Simulation summary

MoN [P63/mmc], +2.4% biaxial strain in the (10-10) plane
functional: HISS
cell volume per atom: 10 Å3/atom
measured: unstrained MoN (P63mc): volume = 10.01 Å³/atom (diffraction)